First-principles data

crystal  symmetry  case  theory  remark  calculated bandgap energy [eV]  experimental value
BeZn3S4  P3m1, #156  -  GW (G₀W₀@PBEsol)  -  3.8  -
GaAl3N4  P-43m, #215  -  GW (G₀W₀@PBEsol)  -  4.8  Al0.75Ga0.25N (alloy, wurtzite, P63mc): band gap = 5.25 eV (film, 300 K, deep-UV photoluminescence)
K3ZnH5  I4/mcm  +1.5% biaxial strain in the (001) plane  HSE06@PBE  -  4.8  -
RuFeTe4  P2/m, #10  +2% uniaxial strain parallel to [010]  HSE06  -  1.1  -
W4S5Se3  Pm, #6  Pm configuration, 45% heteroatomic pairs  SCAN  -  1.0  -
In3P2As  Pmm2, #25  biaxially strained by +2% in the (001) plane  PBE0  -  1.4  -
SrGa2P2  P6_3/mmc, #194  -  vdW-DF-C09  doubtful: the gap is so narrow that the bands may be crossed or inverted  0.1  -
MgHg5S6  P3m1  -  PBEsol  -  0.0  -
Al2PAs  R3m, #160  -  r2SCAN  -  1.7  -
zinc silicon nitride  R3m, #160  -  GW (G₀W₀@PBE)  -  2.0  -
Ge3Si  P-6m2, #187  -  HSEsol  -  0.8  -
MnFeRh2  P4/mmm  -  PW91  -  0.0  -